Computed values

When MgCd3S4 (P-4m2) is calculated with CAM-B3LYP, the calculated widest band gap in the vicinity of the Fermi level is 5.275 eV and the calculated E_gap (HOMO-LUMO) is 5.275 eV.
We ran HSE06 on the point defect N_C in tetragonal CGe₃Si₄ (I4̄2m) (1-in-8 replacement) and found that its calculated widest band gap in the vicinity of the Fermi level is 0.660 eV and its calculated E_gap (HOMO-LUMO) is 0.000 eV.
We ran GW (G₀W₀@r2SCAN) on monoclinic K₂PbSe₄Sn₂ (C2/m) and found that its calculated widest band gap in the vicinity of the Fermi level is 1.277 eV and its calculated E_gap (HOMO-LUMO) is 1.277 eV.
When the point defect As_S (site 2 of 2) in triclinic In₂S₂Se₂Zn (P1) (1-in-10 replacement) is calculated with DD-RSH-CAM, the calculated widest band gap in the vicinity of the Fermi level is 1.755 eV, the calculated E_gap (HOMO-LUMO) is 1.755 eV, the total spin moment m_s of the cell is 1 Bohr magnetons and the largest atomic spin magnetic moment is 0.430 Bohr magnetons.
We ran r2SCAN+rVV10 on the neutral point defect v_Sn in tetragonal Li₂MnSe₄Sn (I4̄) (32-atom simulation cell) and found that its calculated widest band gap in the vicinity of the Fermi level is 0.725 eV and its calculated E_gap (HOMO-LUMO) is 0.068 eV. Measurements on undoped Li2MnSe4Sn (orthorhombic) find a band gap of 2.03 eV.
When Cr substituting for In (site 1 of 2) in epsilon-InSe (P-6m2) (6.25% Cr) is calculated with HSE06, the calculated widest band gap in the vicinity of the Fermi level is 0.227 eV, the calculated E_gap (HOMO-LUMO) is 0.000 eV, the total spin moment m_s of the cell is 3 Bohr magnetons and the largest atomic spin magnetic moment is 3.546 Bohr magnetons. Measurements on undoped InSe (P-6m2) find a band gap of 1.31 eV (4 K, near-band-edge photoluminescence peak).
We ran PBEsol on the point defect La_Sr in trigonal Na₂O₂Sr (P3̄m1) (1-in-6 replacement) and found that its calculated widest band gap in the vicinity of the Fermi level is 2.240 eV and its calculated E_gap (HOMO-LUMO) is 0.000 eV.
When monoclinic Cl₈Hg₂PdRb₂ (C2/m) is calculated with DD-RSH-CAM, the calculated widest band gap in the vicinity of the Fermi level is 5.989 eV and the calculated E_gap (HOMO-LUMO) is 5.989 eV.
We ran RS-DDH on S substituting for O in Bi4Si3O12 (I-43d) (1 in 24) and found that its calculated widest band gap in the vicinity of the Fermi level is 5.484 eV and its calculated E_gap (HOMO-LUMO) is 5.484 eV. Experiment gives undoped Bi4Si3O12 (I-43d) an optical gap of 4.35 eV (single crystal, transmission cut-off wavelength).
We ran HSE06+D3(BJ) on 2H-MoSe2 (P63/mmc) and found that its calculated widest band gap in the vicinity of the Fermi level is 1.115 eV and its calculated E_gap (HOMO-LUMO) is 1.115 eV. Measurements on it find a band gap of 1.1 eV (2H, indirect, bulk).
When the point defect Zn_Cr (site 1 of 2) in rhombohedral Cr₂MnSe₆Ti (R3) (1-in-6 replacement) is calculated with B3PW91, the calculated widest band gap in the vicinity of the Fermi level is 0.444 eV, the calculated E_gap (HOMO-LUMO) is 0.000 eV, the total spin moment m_s of the cell is 1 Bohr magnetons and the largest atomic spin magnetic moment is 4.337 Bohr magnetons.
We ran HSE06 on the point defect Li_Cd (site 4 of 6) in monoclinic ordered CdS₀.₅Te₀.₅ (Pm) (1-in-12 replacement) and found that its calculated widest band gap in the vicinity of the Fermi level is 1.012 eV and its calculated E_gap (HOMO-LUMO) is 0.000 eV.
When the point defect Hg_Zn in tetragonal As₄BeSi₂Zn (I4̄) (1-in-4 replacement) is calculated with HSE06, the calculated widest band gap in the vicinity of the Fermi level is 1.740 eV and the calculated E_gap (HOMO-LUMO) is 1.740 eV.
When the point defect Rh_Si in tetragonal Ba₃O₅Si (I4/mcm) (1-in-4 replacement) is calculated with B3PW91 (remark: doubtful), the calculated widest band gap in the vicinity of the Fermi level is 2.275 eV.
When Ga substituting for Zn in ZnO (I4cm) (1 in 16) is calculated with HSE06, the calculated widest band gap in the vicinity of the Fermi level is 2.409 eV and the calculated E_gap (HOMO-LUMO) is 0.000 eV. In experiments on undoped ZnO (hexagonal), the band gap is 3.3 eV (4 K, direct).
When the point defect Fe_Mg in tetragonal AgAlMg₂S₄ (I4̄2m) (1-in-16 replacement) is calculated with HSEsol, the calculated widest band gap in the vicinity of the Fermi level is 3.170 eV, the calculated E_gap (HOMO-LUMO) is 3.170 eV, the total spin moment m_s of the cell is 4 Bohr magnetons and the largest atomic spin magnetic moment is 3.533 Bohr magnetons.